Calculated properties

compound; space group; system; method; remark; result; experiment
KNbO3; Pm-3m; -; r²SCAN; -; theoretical smallest direct gap 2.655 eV; -
Hf2Au; I4/mmm; +3% biaxial strain in the (001) plane; PBE; -; volume 21 Å³ per atom; unstrained Hf2Au (I4/mmm): volume = 20.19 Å³/atom (diffraction)
GaAlO3; #148; R-3 chemical order, 62% hetero-pairs; PBEsol; -; volume 9 Å³ per atom; -
Cs2TiCl4Br2; #44; -; r²SCAN; doubtful: it includes the strain energy of another functional's geometry; formation energy -2.0 eV per atom; -
CuPt-ordered Ga2PAs; #160; under uniaxial strain of +1.6% in the [0001] direction; PBE; -; "energy relative to the unstrained cell 2.178 meV/atom; uniaxial stress, positive in tension 2.103 GPa"; -
Ga5Al3Se8; P3m1; +1% biaxial strain in the (0001) plane; PBE+D3; doubtful; mean electron effective mass 0.46 electron masses; -
hcp Ru; P63/mmc; -0.8% biaxial strain in the (10-10) plane; GFN1-xTB (tight binding); -; volume 14 Å³ per atom; unstrained Ru (P63/mmc): volume = 13.55 Å³/atom (diffraction)
ScInGa2O6; #146; +3% shear deformation between [1-100] and [11-20]; PET-OMat-S (machine-learned potential); -; "energy relative to the unstrained cell 2.376 meV/atom; shear stress 2.252 GPa"; -
GeSi11; #25; -; MACE-MPA-0 (machine-learned potential); without LO-TO splitting; highest zone-center phonon frequency 418 cm⁻¹; -
BiInBr6; -; free-standing 2D crystal, +4.8% equibiaxial in-plane strain; HSE06; -; ionization potential 7.9 eV; -
NaLaW2Se8; #82; -; PBE; -; mean electron effective mass 0.96 electron masses; -
Zr2WC3; #139; -; AM05; -; density of states within about 0.2 eV of the Fermi level 0.375 states/eV per atom; -
ZrTiS4; #166; -; r²SCAN; -; "lattice constant a 4.650 Å; lattice constant c 17.37 Å; density 4.094 g/cm³; mean distance to the nearest neighbour 2.498 Å"; -
In2NSb; #8; -; PET-MAD-S 1.6 (machine-learned potential); -; volume 23 Å³ per atom; -
VMn2; P63/mmc; -; SevenNet-l3i5 (machine-learned potential); -; lowest optical phonon at the zone centre (negative if imaginary) 99.64 cm⁻¹; -
GeP; -; free-standing 2D crystal, +0.5% equibiaxial in-plane strain; PBEsol; -; ionization potential 5.7 eV; -
VRh2Sn; #139; -0.5% isotropic strain within the (001) plane; r²SCAN; -; volume 15 Å³ per atom; unstrained VRh2Sn (I4/mmm): volume = 15.04 Å³/atom (diffraction)
In3TlSb2Bi2; #8; -; PBE+D3(BJ); doubtful; density of states within about 0.2 eV of the Fermi level 0.063 states/eV per atom; -
MoSSe; #186; +1.5% isotropic strain within the (0001) plane; PBE+D3(BJ); -; "lowest optical phonon at the zone centre (negative if imaginary) 31.27 cm⁻¹; mean electronic relative permittivity 13.92"; -
LaAlS3; #119; -; PBE+D3(BJ); -; "elastic constant C11 137.2 GPa; elastic constant C12 57.23 GPa; elastic constant C13 33.94 GPa; elastic constant C33 127.3 GPa; elastic constant C44 -49.39 GPa"; -
YN; #225; keeping the InN lattice; PET-OMat-S (machine-learned potential); -; bulk modulus 244 GPa; -
Sn4C3Ge; #156; -; rev-vdW-DF2; -; "density 6.377 g/cm³; mean distance to the nearest neighbour 2.263 Å; lattice constant a 3.702 Å; lattice constant c 12.81 Å; mean distance from the Sn site to its first shell of neighbours 2.238 Å"; -
LuYTa2O8; #5; -; r²SCAN; -; bulk modulus 169 GPa; -
beta-PbF2; -; +1.2% isotropic strain within the (001) plane; GW (G0W0@PBE); -; theoretical smallest direct gap 6.478 eV; unstrained PbF2 (cubic, Fm-3m): band gap = 5.0 eV
TaNbO5; #6; -2.25% strain along [100], no Poisson relaxation; GLLB-SC; -; theoretical band gap 3.9 eV; -
nickeline (NiAs); P63/mmc; -; PBEsol; -; volume 14 Å³ per atom; volume = 14.07 Å³/atom (diffraction)
CdZnS2; #156; -; GW (G0W0@LDA); -; theoretical band gap 2.5 eV; -
SnBi2Te4; -; sheet; r²SCAN; -; ionization potential 5.2 eV; -
ZnSiN2; #160; at 6 GPa; PBE+D3(BJ); doubtful; static dielectric constant 10; -
Ge4SSe3; #9; -; r2SCAN+rVV10; -; "hole mass (harmonic mean over directions) 1.327 m_e; energy relative to the Pm order -0.408 meV/atom"; -
Ge5STe4; #139; at 1 GPa; PET-OMat-S (machine-learned potential); -; volume 25 Å³ per atom; -
Al4P3As; Amm2; -; PET-MAD-S 1.6 (machine-learned potential); -; volume 21 Å³ per atom; -